DFT results

SevenNet-0+D3(BJ) (machine-learned potential) run on wurtzite TeZn, (10-10) facet, 14.8 Å film finished: specific surface energy = 0.41 J/m^2 [experiment: TeZn (F-43m): surface energy = 0.56 J/m² ((110) face, fracture energy, fracture experiments)]
rVV10 run on InAlP2 (space group Pmc21) finished: theoretical E_gap = 1.41 eV [experiment: Al0.5In0.5P (alloy, F-43m): smallest direct gap = 2.69 eV (film, 5 K)]
r2SCAN run on MnP (space group Pnma, orthorhombic) finished: electronic density of states near the Fermi level (within about 0.2 eV) = 0.433 states/eV per atom, spin polarisation near the Fermi level = -52.43 %, highest spin magnetic moment among all atomic sites = 1.618 μ_B [experiment: ordered moment = 1.29 μB (for Mn)]
PBE+U run on ZrTiO4 (space group P21), (100) surface, 9.9 Å film finished: specific surface energy = 1.24 J/m^2